Relaxed structures from a DFT study of interstitial Zn in La2O3 (P-3m1)

They can include metastable forms and reference structures, such as a clean host or a free molecule. Learned potentials proposed many of the starting structures, and made any amorphous part.

A periodic cell (La24O36Zn, charge +2), relaxed in r2SCAN:
61
Lattice="7.8705 0 -6.1266 -3.9353 6.8161 -6.1266 3.9353 6.8161 6.1266" pbc="T T T"
O 5.894 5.715 -8.325
O 1.859 5.888 -8.322
O 3.929 9.086 -8.274
La 3.869 4.717 -7.772
La 5.943 7.965 -7.651
La 2.162 8.013 -7.286
O 3.979 6.795 -6.172
O 7.836 6.859 -6.152
O 7.689 0.098 -6.117
O 1.88 3.506 -6.115
O 5.946 3.492 -6.112
O 5.934 10.287 -6.118
O 0.015 6.583 -5.892
La 3.92 2.485 -5.243
La 5.903 12.536 -4.717
La -1.896 5.641 -4.595
La 5.874 5.694 -4.635
La -0.023 9.05 -4.637
La 7.873 9.121 -4.636
La 3.98 9.21 -4.552
La 7.733 2.313 -4.522
La 1.917 5.651 -4.544
O -2.024 7.972 -4.043
O 2 7.988 -4.03
O 5.917 7.979 -3.961
O 7.824 11.41 -3.98
O 5.568 1.237 -3.92
O 3.923 4.401 -3.949
O 0.002 4.473 -3.859
O 7.836 4.58 -3.943
O 3.933 11.482 -3.925
Zn 3.93 0.669 -3.027
O -0.006 2.224 -2.199
O 5.822 5.658 -2.208
O 9.875 5.662 -2.248
O 0.017 9.087 -2.214
O 3.93 9.127 -2.176
O 2.015 5.689 -2.106
O 1.974 12.625 -2.13
O 7.837 9.182 -2.033
O 3.909 2.036 -1.613
La 3.934 4.447 -1.557
La 5.85 7.903 -1.578
La 9.816 7.91 -1.616
La 0.011 11.351 -1.567
La -0.018 4.542 -1.467
La 7.868 4.599 -1.522
La 1.977 7.976 -1.512
La 3.914 11.388 -1.442
La 1.723 1.174 -1.178
O 7.885 6.774 -0.152
O 1.767 3.427 0.026
O 6.026 3.496 0.013
O 1.975 10.234 -0.008
O 4.047 6.88 0.063
La 5.857 5.671 1.447
La 1.943 5.659 1.462
La 4.005 9.054 1.538
O 3.941 4.513 2.112
O 1.954 7.963 2.12
O 6.217 7.999 2.202

A periodic cell (La24O36Zn), relaxed in r2SCAN with forces of up to 0.21 eV/Å left:
61
Lattice="7.8705 0 -6.1266 -3.9353 6.8161 -6.1266 3.9353 6.8161 6.1266" pbc="T T T"
O 1.974 5.715 -8.304
O 5.838 5.736 -8.315
O 3.961 9.132 -8.348
La 2.026 7.985 -7.682
La 5.902 8.007 -7.659
La 3.907 4.536 -7.649
O 5.881 3.513 -6.182
O 7.797 6.812 -6.195
O -3.92 6.811 -6.129
O 0.055 6.833 -6.089
O 3.893 6.904 -6.098
O 5.9 10.233 -6.14
La 1.973 5.851 -4.739
La 3.905 2.3 -4.591
La 7.895 2.298 -4.646
La -1.974 5.697 -4.636
La 5.905 5.745 -4.595
La -0.023 9.109 -4.649
La 3.963 9.125 -4.62
La 7.86 9.123 -4.625
La 5.916 12.533 -4.627
O 5.918 1.178 -4.023
O -0.048 4.571 -3.978
O 4 4.638 -4.001
O 7.866 4.574 -3.995
O -1.968 7.967 -3.984
O 1.973 8.021 -3.976
O 7.864 11.371 -3.973
O 5.908 8.002 -3.939
O 3.97 11.378 -3.946
Zn 1.779 3.631 -3.077
O 1.913 5.733 -2.189
O 5.912 5.72 -2.152
O 9.858 5.674 -2.187
O -0.009 9.113 -2.19
O 3.934 9.104 -2.158
O 7.875 9.104 -2.184
O 4.045 2.233 -2.131
O -0.094 2.259 -2.14
O 1.994 12.496 -2.138
La 1.973 1.156 -1.564
La 3.973 4.576 -1.511
La 7.878 4.571 -1.535
La 9.809 7.939 -1.511
La 1.954 7.963 -1.541
La 5.912 7.991 -1.499
La 0.015 11.375 -1.523
La 3.968 11.368 -1.52
La -0.187 4.635 -1.396
O 5.928 10.236 -0.094
O 5.942 3.459 -0.024
O 3.873 6.811 -0.026
O 7.91 6.805 -0.032
O 1.958 10.183 0.018
O 1.994 3.422 0.058
La 5.931 5.638 1.496
La 1.99 5.656 1.497
La 3.857 9.024 1.464
O 5.883 7.83 2.086
O 1.927 7.929 2.143
O 3.954 4.553 2.164

A periodic cell (La24O36Zn), relaxed in r2SCAN with forces of up to 0.29 eV/Å left:
61
Lattice="7.8705 0 -6.1266 -3.9353 6.8161 -6.1266 3.9353 6.8161 6.1266" pbc="T T T"
O 5.934 5.734 -8.374
O 2.106 5.719 -8.276
O 3.954 9.101 -8.29
La 3.995 4.629 -7.726
La 5.926 7.974 -7.668
La 2.084 7.997 -7.491
O 4.005 6.846 -6.154
O 5.944 10.173 -6.162
O 7.722 0.113 -6.105
O 1.962 3.509 -6.108
O 5.885 3.539 -6.111
O 7.833 6.847 -6.131
O 2.104 10.287 -6.117
O 0.03 6.624 -5.98
La 3.907 2.483 -5.012
La 0 9.066 -4.688
La 7.815 2.335 -4.575
La -1.93 5.666 -4.649
La 1.923 5.664 -4.594
La 5.894 5.712 -4.601
La 3.967 9.095 -4.599
La 7.877 9.109 -4.614
La 5.875 12.583 -4.58
O -1.98 7.974 -4.071
O 1.972 7.969 -4.019
O 3.967 11.288 -3.992
O 7.862 11.388 -4.009
O 5.78 1.339 -3.921
O -0.009 4.51 -3.924
O 3.929 4.5 -3.926
O 7.833 4.597 -3.911
O 5.926 7.968 -3.911
Zn 3.89 0.48 -3.023
O 0.01 9.064 -2.251
O -0.054 2.27 -2.172
O 1.971 5.713 -2.151
O 5.864 5.698 -2.16
O 9.833 5.66 -2.198
O 3.93 9.123 -2.141
O 7.861 9.123 -2.057
O 1.786 12.472 -2.077
O 3.884 2.265 -1.66
La 9.82 7.902 -1.551
La 3.948 11.484 -1.564
La -0.007 4.568 -1.507
La 3.928 4.566 -1.49
La 7.843 4.568 -1.477
La 5.859 7.948 -1.524
La 1.971 7.99 -1.53
La -0.071 11.291 -1.521
La 1.779 1.155 -1.355
O 1.739 3.485 0.022
O 3.98 6.844 0.013
O 7.885 6.792 -0.036
O 1.916 10.159 0.036
La 1.934 5.663 1.495
La 3.926 9.089 1.504
La 5.913 5.688 1.558
O 3.92 4.51 2.079
O 1.946 7.937 2.168
O 5.957 8.109 2.165

A periodic cell (La48O72Zn, charge +2), relaxed in r2SCAN:
121
Lattice="-11.8058 -6.8161 0 0 -13.6322 0 -7.8705 0 12.2532" pbc="T T T"
O -9.825 -10.238 0.005
O -7.892 -6.847 0.009
O -3.941 -6.829 0.016
O -0.127 -6.721 0.01
O -9.809 -17.178 0.157
La -9.823 -14.78 1.528
La -5.899 -14.772 1.529
La -11.826 -11.353 1.485
La -7.888 -11.384 1.475
La -3.922 -11.393 1.465
La -9.805 -7.994 1.523
La -5.924 -7.939 1.503
La -7.943 -4.551 1.504
La -3.948 -4.509 1.484
La -1.979 -1.152 1.492
La -11.776 -18.246 1.576
La -2.081 -7.862 1.597
O -11.877 -15.893 2.003
O -9.86 -12.519 2.137
O -5.909 -12.499 2.125
O -11.802 -9.061 2.129
O -5.918 -5.671 2.143
O -7.874 -15.884 2.157
O -1.951 -12.541 2.163
O -7.835 -9.11 2.19
O -3.996 -9.101 2.17
O -9.856 -5.758 2.235
O -2.01 -5.639 2.202
O -3.933 -2.254 2.162
O -9.893 -14.802 3.923
O -11.823 -11.357 3.931
O -7.901 -11.399 3.938
O -3.889 -11.415 3.87
O -7.923 -4.499 3.92
O -3.949 -4.509 3.945
O -11.827 -18.146 3.998
O -13.795 -14.763 3.958
O -5.909 -14.79 3.959
O -13.768 -7.978 3.953
O -9.815 -8.005 3.986
O -5.918 -7.901 4.138
La -5.946 -5.545 4.514
La -13.777 -19.363 4.609
La -11.838 -15.89 4.62
La -7.893 -15.882 4.621
La -13.793 -12.467 4.639
La -9.886 -12.511 4.567
La -5.876 -12.493 4.568
La -7.885 -9.164 4.595
La -3.944 -9.191 4.575
La -11.803 -9.1 4.615
La -3.935 -2.254 4.629
La -9.847 -5.709 4.656
O -5.79 -10.385 5.924
O -15.72 -20.434 6.106
O -11.831 -13.65 6.136
O -7.936 -13.646 6.12
O -13.764 -10.252 6.144
O -9.858 -10.317 6.116
O -11.791 -6.838 6.117
O -7.923 -6.642 6.117
O -5.94 -3.416 6.115
O -13.906 -16.983 6.187
O -9.861 -17.019 6.168
O -15.646 -13.605 6.187
La -5.893 -7.707 7.088
La -7.925 -11.461 7.442
La -15.749 -18.222 7.601
La -13.838 -14.78 7.641
La -9.87 -14.786 7.639
La -15.725 -11.351 7.643
La -11.807 -11.375 7.635
La -13.754 -7.959 7.631
La -11.81 -4.552 7.645
La -7.898 -4.526 7.635
La -5.912 -1.15 7.631
La -9.789 -7.971 7.665
O -7.652 -9.075 7.871
O -11.855 -15.899 8.291
O -13.771 -12.519 8.306
O -9.791 -12.487 8.342
O -5.932 -12.504 8.254
O -15.74 -9.088 8.277
O -11.773 -9.089 8.291
O -13.776 -5.686 8.291
O -9.862 -5.709 8.312
O -5.907 -5.743 8.274
O -7.885 -2.256 8.304
O -16.212 -15.961 8.388
Zn -6.258 -9.666 9.15
O -7.604 -10.978 9.936
O -13.853 -14.809 10.034
O -15.759 -18.168 10.106
O -9.852 -14.762 10.088
O -15.774 -11.392 10.068
O -11.811 -11.379 10.062
O -17.714 -7.966 10.069
O -13.778 -7.952 10.069
O -9.78 -8.011 10.092
O -11.826 -4.536 10.085
O -7.862 -4.546 10.073
O -17.889 -14.943 10.374
La -17.711 -19.342 10.749
La -11.822 -15.891 10.729
La -17.736 -12.554 10.706
La -13.781 -12.504 10.73
La -9.826 -12.483 10.726
La -15.749 -9.111 10.729
La -11.839 -9.109 10.727
La -13.79 -5.684 10.731
La -9.851 -5.673 10.738
La -7.873 -2.277 10.729
La -15.697 -15.91 10.896
La -8.078 -9.013 11.296
O -7.867 -13.492 12.137
O -13.792 -16.997 12.237
O -15.752 -13.658 12.23
O -11.787 -13.615 12.197
O -9.918 -10.322 12.199
O -13.793 -10.223 12.202
O -9.859 -3.418 12.242

A periodic cell (La48O72Zn), relaxed in r2SCAN:
121
Lattice="-11.8058 -6.8161 0 0 -13.6322 0 -7.8705 0 12.2532" pbc="T T T"
O -9.876 -17.009 0
O -9.786 -10.204 0.003
O -7.858 -6.865 0.002
La -11.808 -18.098 1.477
La -9.834 -14.761 1.505
La -5.91 -14.768 1.504
La -11.806 -11.386 1.495
La -7.866 -11.369 1.505
La -3.963 -11.342 1.494
La -9.753 -7.998 1.461
La -5.888 -7.948 1.505
La -1.974 -7.943 1.504
La -3.937 -4.554 1.505
La -7.845 -4.531 1.496
La -2.033 -1.172 1.482
O -2.053 -12.443 2.123
O -11.798 -9.177 2.128
O -9.758 -5.638 2.131
O -11.807 -15.871 2.17
O -7.873 -15.896 2.161
O -9.83 -12.498 2.161
O -5.909 -12.502 2.161
O -7.836 -9.105 2.172
O -3.932 -9.079 2.167
O -5.896 -5.685 2.167
O -1.974 -5.681 2.166
O -3.962 -2.289 2.17
Zn -11.772 -6.832 3.063
O -11.8 -18.079 4.001
O -13.781 -14.766 3.964
O -9.829 -14.766 3.959
O -5.907 -14.76 3.958
O -11.804 -11.394 3.954
O -7.873 -11.366 3.96
O -3.963 -11.344 3.956
O -13.855 -8.003 4.001
O -9.763 -7.993 3.993
O -5.897 -7.945 3.965
O -3.931 -4.552 3.965
O -7.839 -4.523 3.955
La -13.835 -19.275 4.64
La -11.803 -15.873 4.632
La -7.865 -15.89 4.621
La -13.777 -12.504 4.62
La -9.829 -12.504 4.62
La -5.912 -12.497 4.621
La -7.848 -9.101 4.63
La -3.938 -9.082 4.621
La -5.893 -5.68 4.621
La -3.962 -2.286 4.631
La -11.807 -9.176 4.657
La -9.761 -5.63 4.659
O -13.818 -17.056 6.128
O -15.739 -13.632 6.136
O -11.8 -13.629 6.142
O -7.869 -13.632 6.129
O -3.946 -13.585 6.13
O -13.729 -10.258 6.126
O -9.873 -10.255 6.124
O -5.904 -10.227 6.142
O -7.864 -6.764 6.122
O -9.786 -3.421 6.127
O -5.907 -3.405 6.144
O -11.805 -6.817 6.195
La -13.781 -14.776 7.638
La -9.833 -14.77 7.642
La -15.73 -11.367 7.636
La -7.874 -11.361 7.641
La -13.752 -7.944 7.624
La -9.853 -7.936 7.625
La -5.902 -7.943 7.636
La -11.81 -4.563 7.625
La -5.897 -1.131 7.643
La -15.758 -18.173 7.651
La -11.798 -11.381 7.655
La -7.854 -4.526 7.656
O -15.751 -15.901 8.306
O -11.807 -15.916 8.271
O -13.769 -12.508 8.306
O -9.827 -12.508 8.312
O -5.917 -12.497 8.313
O -15.725 -9.087 8.27
O -11.8 -9.101 8.295
O -7.878 -9.078 8.27
O -13.785 -5.676 8.298
O -9.827 -5.667 8.296
O -5.894 -5.674 8.305
O -7.862 -2.255 8.314
O -15.753 -18.178 10.109
O -17.711 -14.758 10.075
O -13.78 -14.776 10.075
O -9.845 -14.777 10.082
O -15.73 -11.364 10.073
O -11.797 -11.37 10.109
O -7.875 -11.345 10.081
O -17.691 -7.953 10.085
O -13.757 -7.948 10.066
O -9.848 -7.937 10.066
O -11.809 -4.558 10.067
O -7.863 -4.53 10.111
La -15.749 -15.9 10.744
La -11.816 -15.918 10.727
La -17.699 -12.491 10.743
La -13.772 -12.507 10.743
La -15.717 -9.094 10.724
La -11.8 -9.086 10.736
La -7.879 -9.069 10.726
La -13.773 -5.682 10.738
La -9.839 -5.675 10.737
La -17.729 -19.315 10.754
La -9.822 -12.508 10.756
La -7.864 -2.249 10.754
O -15.741 -13.63 12.244
O -7.871 -13.629 12.185
O -13.774 -10.218 12.234
O -9.804 -10.187 12.249
O -7.874 -6.818 12.236
O -13.769 -3.411 12.236
O -11.814 -13.683 12.252
O -11.805 -6.815 12.251
O -9.881 -3.392 12.252

A periodic cell (La48O72Zn, charge -2, atomic moments summing to 1 μB), relaxed in r2SCAN:
121
Lattice="-11.8058 -6.8161 0 0 -13.6322 0 -7.8705 0 12.2532" pbc="T T T"
O -9.817 -17.098 0.001
O -7.959 -6.851 0.008
O -1.962 -3.317 0.009
O -5.893 -16.938 0.078
O -7.789 -13.611 0.065
O -11.748 -13.484 0.089
O -3.934 -6.635 0.057
La -11.85 -18.168 1.446
La -5.91 -7.913 1.376
La -5.894 -14.794 1.512
La -9.816 -14.747 1.489
La -7.781 -11.449 1.462
La -3.886 -11.429 1.527
La -9.75 -7.935 1.52
La -1.929 -7.841 1.465
La -7.889 -4.531 1.46
La -3.989 -4.511 1.46
La -11.755 -11.34 1.561
La -1.886 -1.163 1.571
O -3.844 -9.115 1.786
O -7.881 -15.887 2.143
O -11.805 -15.85 2.053
O -7.833 -9.167 2.081
O -9.899 -5.65 2.106
O -5.951 -5.659 2.095
O -1.946 -5.594 2.145
O -5.798 -12.564 2.184
O -1.947 -12.566 2.226
O -9.817 -12.49 2.169
O -11.711 -9.068 2.168
O -3.875 -2.222 2.169
O -5.681 -8.028 3.594
O -11.901 -18.032 3.848
O -7.745 -11.505 3.822
O -3.996 -4.557 3.848
O -9.831 -14.805 3.938
O -5.906 -14.842 3.948
O -13.808 -14.744 3.853
O -9.666 -7.878 3.938
O -7.888 -4.523 3.856
O -3.912 -11.288 3.951
O -11.772 -11.319 4.051
O -13.668 -8 4.101
La -7.739 -9.266 4.526
La -5.907 -5.741 4.517
La -9.989 -5.521 4.517
La -13.754 -19.276 4.632
La -7.862 -15.929 4.607
La -11.848 -15.826 4.584
La -5.835 -12.567 4.628
La -9.743 -12.495 4.604
La -13.835 -12.447 4.606
La -3.933 -9.034 4.607
La -3.91 -2.323 4.608
La -11.584 -9.042 4.681
O -6.598 -7.588 5.808
O -9.441 -10.492 5.901
O -11.871 -6.455 6.043
O -13.746 -16.947 6.111
O -7.827 -13.663 6.12
O -15.514 -13.614 6.127
O -14.165 -10.442 6.099
O -3.961 -0.032 6.113
O -9.882 -16.999 6.158
O -11.838 -13.667 6.152
O -5.882 -10.457 6.163
Zn -8.267 -6.848 6.284
O -5.844 -3.334 6.25
O -11.777 -9.232 7.073
La -13.737 -7.95 7.418
La -11.846 -11.489 7.531
La -13.768 -14.782 7.643
La -9.835 -14.764 7.626
La -7.845 -11.352 7.635
La -15.763 -18.204 7.653
La -15.777 -11.374 7.654
La -11.803 -4.535 7.671
La -5.839 -1.156 7.681
La -7.916 -4.417 7.814
La -5.86 -8.056 7.871
La -10.153 -7.982 8.133
O -13.83 -5.676 8.217
O -11.785 -15.889 8.33
O -13.771 -12.509 8.335
O -9.849 -12.49 8.255
O -15.687 -15.969 8.386
O -5.874 -12.538 8.355
O -5.998 -5.729 8.366
O -7.859 -2.186 8.359
O -7.965 -9.074 8.486
O -15.575 -9.008 8.469
O -9.885 -5.645 8.562
O -12.526 -7.772 9.397
O -11.787 -11.155 9.933
O -15.674 -18.241 10.143
O -13.762 -14.768 10.113
O -9.836 -14.745 10.06
O -15.768 -11.396 10.1
O -7.837 -11.402 10.11
O -17.68 -7.986 10.122
O -11.874 -4.496 10.163
O -7.87 -4.463 10.204
O -17.658 -14.804 10.309
O -9.814 -7.978 10.495
La -13.668 -5.875 10.62
La -13.734 -12.472 10.723
La -9.861 -12.462 10.7
La -17.668 -19.338 10.774
La -15.65 -15.976 10.82
La -11.786 -15.854 10.759
La -17.736 -12.486 10.805
La -15.789 -9.169 10.837
La -7.88 -2.189 10.822
La -7.832 -9.17 10.856
La -9.86 -5.594 10.897
La -11.838 -9.114 11.118
O -11.764 -13.544 12.16
O -13.783 -10.429 12.191
O -9.774 -10.446 12.22
O -17.632 -10.213 12.221
O -7.909 -0.03 12.245

A periodic cell (La48O72Zn, charge -3, atomic moments summing to 0.6 μB), relaxed in r2SCAN:
121
Lattice="-11.8058 -6.8161 0 0 -13.6322 0 -7.8705 0 12.2532" pbc="T T T"
O -9.789 -16.962 0.014
O -5.944 -17.015 0.025
O -9.755 -10.294 0.044
O -5.943 -10.224 0.041
O -7.861 -6.843 0.024
O -4.337 -13.494 0.099
O -2.014 -3.705 0.093
La -9.845 -14.798 1.527
La -4.033 -11.405 1.511
La -11.814 -11.339 1.467
La -7.903 -11.343 1.515
La -5.913 -7.97 1.491
La -1.982 -7.963 1.508
La -7.892 -4.556 1.481
La -3.916 -4.595 1.513
La -11.828 -18.103 1.633
La -5.94 -14.755 1.55
La -9.783 -7.988 1.602
La -1.997 -1.147 1.66
O -3.943 -9.099 2.145
O -5.906 -5.702 2.126
O -7.9 -15.915 2.221
O -11.815 -15.839 2.188
O -9.837 -12.545 2.154
O -7.831 -9.114 2.227
O -9.853 -5.661 2.222
O -1.946 -5.739 2.187
O -3.982 -2.305 2.18
O -6.015 -12.506 2.263
O -2.033 -12.462 2.252
O -11.813 -9.102 2.265
O -4.037 -11.389 3.909
O -11.799 -11.326 3.871
O -5.919 -7.947 3.933
O -7.832 -4.574 3.899
O -3.918 -4.563 3.915
O -13.79 -14.794 3.995
O -5.899 -14.78 4.047
O -7.926 -11.328 3.984
O -9.816 -7.973 4.043
O -11.832 -18.124 4.053
O -9.846 -14.806 4.059
O -13.797 -7.96 4.118
La -7.861 -15.978 4.634
La -13.731 -12.488 4.596
La -9.885 -12.493 4.606
La -11.804 -9.108 4.646
La -3.967 -9.128 4.588
La -9.835 -5.662 4.645
La -5.884 -5.687 4.589
La -3.954 -2.33 4.647
La -13.839 -19.266 4.661
La -11.846 -15.876 4.72
La -5.972 -12.481 4.651
La -7.84 -9.09 4.661
O -14.104 -17.146 5.998
O -11.852 -13.329 5.982
O -9.618 -3.588 6.047
O -5.795 -3.532 6.022
O -7.896 -13.544 6.119
O -13.751 -10.29 6.085
O -5.923 -10.177 6.073
O -7.84 -6.782 6.12
O -3.954 -6.826 6.121
O -15.709 -20.379 6.165
O -9.894 -10.273 6.162
O -11.758 -6.767 6.182
O -11.897 -15.869 7.191
La -9.762 -14.836 7.484
La -13.843 -14.726 7.543
La -15.696 -18.141 7.595
La -15.748 -11.365 7.609
La -11.855 -11.359 7.603
La -7.944 -11.391 7.625
La -5.905 -7.954 7.622
La -13.75 -7.89 7.607
La -9.863 -7.948 7.62
La -7.857 -4.607 7.598
La -5.834 -1.078 7.573
La -11.704 -4.483 7.723
O -7.697 -2.324 8.019
O -5.89 -12.422 8.196
O -15.679 -9.098 8.2
O -7.885 -9.049 8.224
O -15.742 -15.873 8.296
O -9.955 -12.576 8.316
O -13.81 -12.516 8.274
O -11.824 -9.052 8.273
O -9.829 -5.711 8.318
O -5.865 -5.709 8.29
O -13.724 -5.643 8.291
O -10.112 -2.526 9.308
O -13.582 -14.861 9.947
O -17.599 -7.969 9.917
O -7.878 -11.217 9.967
O -7.819 -4.633 10.045
O -15.682 -18.134 10.055
O -17.679 -14.778 10.062
O -15.752 -11.356 10.062
O -11.912 -11.293 10.057
O -9.855 -7.956 10.067
O -13.79 -7.93 10.068
O -11.868 -4.541 10.138
La -7.978 -2.323 10.468
La -17.682 -19.28 10.567
La -15.663 -15.885 10.721
La -17.686 -12.516 10.742
La -13.791 -12.548 10.719
La -9.883 -12.307 10.695
La -15.767 -9.09 10.707
La -11.828 -9.049 10.733
La -7.856 -9.045 10.725
La -13.777 -5.667 10.746
La -9.836 -5.658 10.737
La -11.657 -15.901 10.964
O -9.721 -14.546 11.528
Zn -7.909 -13.676 12.143
O -15.693 -13.701 12.19
O -9.856 -10.187 12.207
O -7.859 -6.834 12.223
O -11.802 -6.848 12.25

A periodic cell (La24O36Zn, charge -4), relaxed in r2SCAN with forces of up to 0.11 eV/Å left:
61
Lattice="7.8705 0 -6.1266 -3.9353 6.8161 -6.1266 3.9353 6.8161 6.1266" pbc="T T T"
O 3.877 9.074 -8.405
O 2.048 5.749 -8.269
O 5.727 5.792 -8.219
La 1.971 7.981 -7.662
La 5.802 8.021 -7.664
La 3.887 4.762 -7.06
O 3.763 7.035 -6.199
O 5.601 10.055 -6.24
O 0.042 6.88 -6.085
O 6.309 3.591 -6.017
O 1.668 3.687 -5.986
O 7.846 11.412 -5.278
La 7.895 8.93 -5.104
La 7.894 2.258 -4.695
La 3.964 2.177 -4.63
La 6.116 5.604 -4.57
La 1.86 5.719 -4.58
La 3.978 9.044 -4.615
La 0.005 9.05 -4.615
La 5.865 12.348 -4.568
La -2.076 5.632 -4.529
O 3.958 4.56 -4.236
O 5.828 7.798 -4.169
O 5.919 1.05 -4.035
O 8.043 4.497 -3.885
O -0.1 4.678 -3.91
O -1.944 7.932 -3.924
O 1.956 7.965 -3.883
O 3.906 11.286 -3.875
Zn 7.953 9.671 -2.708
O 0.113 2.34 -2.264
O 3.951 2.301 -2.188
O 1.986 5.612 -2.205
O 5.926 5.588 -2.218
O 4.009 8.961 -2.19
O 2.025 12.505 -2.162
O 9.981 5.667 -2.132
O 0.016 9.04 -2.082
La 6.001 7.903 -1.637
La 9.942 7.973 -1.63
La 1.98 1.141 -1.524
La 3.958 4.537 -1.53
La 7.955 4.54 -1.498
La -0.11 4.565 -1.54
La 2.08 7.902 -1.506
La 4.014 11.28 -1.514
La 0.108 11.354 -1.496
O 7.923 9.107 -0.749
O 2.246 10.062 -0.177
O 0.157 0.369 -0.14
O 3.994 6.62 -0.148
O 2.08 3.343 0.015
O 5.865 3.384 -0.017
O 0.079 6.64 -0.015
O 7.89 6.379 0.136
La 2.052 5.617 1.501
La 5.949 5.636 1.469
La 3.942 9.183 1.483
O 2.207 7.798 1.989
O 5.912 7.913 2.075
O 4.005 4.472 2.151

A periodic cell (La48O72Zn, charge -4), relaxed in r2SCAN:
121
Lattice="-11.8058 -6.8161 0 0 -13.6322 0 -7.8705 0 12.2532" pbc="T T T"
O -11.785 -13.624 0.048
O -7.891 -6.811 0.044
O -3.972 -6.581 0.019
O -5.91 -3.412 0.021
O -9.803 -17.037 0.054
O -3.891 -14.006 0.082
O -6.264 -9.95 0.15
O -1.594 -9.961 0.179
La -11.779 -18.122 1.485
La -9.766 -14.771 1.501
La -5.842 -14.81 1.467
La -11.778 -11.378 1.526
La -3.894 -11.415 1.52
La -7.839 -11.326 1.461
La -9.879 -7.945 1.52
La -3.968 -4.566 1.511
La -7.898 -4.542 1.524
La -1.976 -1.17 1.488
La -6.057 -7.941 1.576
La -1.824 -7.948 1.576
O -3.939 -9.053 1.986
O -5.866 -12.527 2.091
O -1.925 -12.52 2.134
O -11.803 -9.131 2.129
O -7.828 -15.923 2.18
O -9.809 -12.498 2.165
O -9.836 -5.694 2.185
O -5.959 -5.671 2.196
O -1.957 -5.655 2.189
O -3.898 -2.333 2.226
O -11.697 -15.84 2.271
O -7.984 -9.077 2.276
O -11.805 -18.125 3.883
O -5.855 -14.781 3.908
O -7.771 -11.396 3.869
O -5.928 -7.988 3.942
O -4 -4.617 3.902
O -13.774 -14.818 3.962
O -9.75 -14.781 3.971
O -11.783 -11.42 3.994
O -3.917 -11.349 4.014
O -13.752 -7.957 3.981
O -9.897 -7.948 4.016
O -7.882 -4.545 3.967
La -13.714 -19.308 4.627
La -11.743 -15.896 4.64
La -7.8 -15.913 4.616
La -13.856 -12.512 4.592
La -9.716 -12.512 4.572
La -5.873 -12.54 4.594
La -11.819 -9.118 4.641
La -3.961 -9.085 4.598
La -9.874 -5.67 4.642
La -5.934 -5.706 4.636
La -3.91 -2.326 4.626
La -7.916 -9.13 4.66
O -7.719 -13.679 6.012
O -14.046 -10.42 5.957
O -9.542 -10.425 5.97
O -4.032 -6.909 6.004
O -11.816 -6.429 6.034
O -13.769 -17.069 6.138
O -11.771 -13.781 6.074
O -5.894 -10.211 6.125
O -15.737 -6.858 6.148
O -7.862 -6.817 6.128
O -9.819 -3.443 6.113
O -5.897 -3.424 6.086
O -11.803 -9.029 6.984
La -11.787 -11.53 7.159
La -15.733 -18.205 7.617
La -13.749 -14.846 7.615
La -9.817 -14.833 7.619
La -15.699 -11.354 7.633
La -7.879 -11.342 7.647
La -5.904 -7.964 7.625
La -11.808 -4.568 7.625
La -7.866 -4.586 7.63
La -5.875 -1.13 7.623
La -13.734 -8.026 7.72
La -9.892 -8.03 7.74
O -13.894 -12.649 8.078
O -9.669 -12.65 8.114
O -15.76 -15.934 8.281
O -11.779 -15.935 8.269
O -5.878 -12.513 8.29
O -15.728 -9.068 8.284
O -7.884 -9.041 8.287
O -13.786 -5.695 8.306
O -9.823 -5.695 8.309
O -5.902 -5.703 8.277
O -7.816 -2.315 8.271
Zn -11.768 -10.722 9.54
O -15.757 -18.167 10.081
O -17.731 -14.787 10.08
O -13.8 -14.805 10.058
O -9.763 -14.804 10.051
O -15.76 -11.405 10.088
O -7.812 -11.376 10.104
O -17.673 -7.96 10.072
O -13.674 -7.831 10.144
O -11.807 -4.514 10.07
O -7.841 -4.55 10.078
O -9.948 -7.822 10.171
La -13.711 -12.488 10.609
La -9.847 -12.496 10.626
La -17.7 -19.339 10.745
La -15.762 -15.893 10.731
La -11.778 -15.855 10.714
La -17.691 -12.522 10.737
La -15.648 -9.112 10.716
La -7.971 -9.091 10.725
La -7.814 -2.275 10.741
La -13.764 -5.608 10.751
La -9.847 -5.593 10.758
La -11.823 -8.837 11.336
O -11.792 -11.288 11.517
O -15.798 -13.714 12.243
O -19.598 -6.869 12.246
O -9.809 -3.409 12.234
O -17.694 -10.243 12.25

A periodic cell (La24O36Zn, charge -3, atomic moments summing to 0.5 μB), relaxed in r2SCAN with forces of up to 0.18 eV/Å left:
61
Lattice="7.8705 0 -6.1266 -3.9353 6.8161 -6.1266 3.9353 6.8161 6.1266" pbc="T T T"
O 4.136 9.109 -8.363
O 5.969 5.655 -8.3
O 2.143 5.599 -8.207
La 6.038 7.904 -7.677
La 2.394 7.801 -7.641
La 4.094 4.476 -7.541
O 5.985 3.425 -6.157
O 4.206 6.949 -6.218
O 7.826 6.953 -6.061
O 6.043 10.176 -6.073
O -0.017 6.429 -5.951
O 2.416 10.293 -5.975
La 0.035 9.039 -4.741
La 7.891 2.368 -4.627
La -1.956 5.632 -4.637
La 1.844 5.561 -4.587
La 5.946 5.758 -4.599
La 4.01 9.092 -4.599
La 7.878 9.077 -4.58
La 5.985 12.466 -4.572
La 3.841 2.299 -4.543
O 3.979 4.708 -4.177
O 6.053 1.069 -4.052
O -1.925 7.926 -4.085
O 2.006 7.941 -4.089
O -0.092 4.407 -3.93
O 7.812 4.609 -3.881
O 7.926 11.312 -3.856
O 4.082 11.352 -3.868
O 5.946 7.976 -3.822
O 2.386 3.124 -2.673
O 0.028 9.095 -2.268
O -0.178 2.108 -2.154
O 9.844 5.613 -2.191
O 1.775 5.858 -2.22
O 1.942 12.359 -2.217
O 5.859 5.758 -2.09
O 3.946 9.112 -2.148
O 7.859 9.065 -2.048
Zn 4.047 2.186 -1.758
La 1.734 0.99 -1.575
La 0.074 4.376 -1.556
La 3.76 4.815 -1.582
La 7.812 4.542 -1.497
La 1.969 8.047 -1.531
La -0.026 11.307 -1.545
La 4.002 11.419 -1.484
La 9.744 7.837 -1.425
La 5.872 7.992 -1.406
O 3.699 6.87 -0.109
O 0.011 13.435 -0.079
O 7.943 6.67 -0.022
O 1.888 10.161 0.01
O 5.78 10.212 0.035
O 1.649 3.63 0.171
La 6.021 5.527 1.5
La 1.934 5.668 1.5
La 3.907 9.016 1.536
O 5.797 7.755 1.91
O 3.944 4.501 2.032
O 1.904 7.912 2.237
